Computed values

## Sr2TiO4 [Pbam], on the lattice of Sr2HfO4
r²SCAN0+SOC results
computed band gap E_g: 5.2 eV
observed: unstrained Sr2TiO4 (I4/mmm): band gap = 3.52 eV (powder, 295 K, diffuse reflectance)

## hexagonal Ti3Te [P6_3/mmc, #194]
DFT (LDA) results
computed band gap E_g: 0.0 eV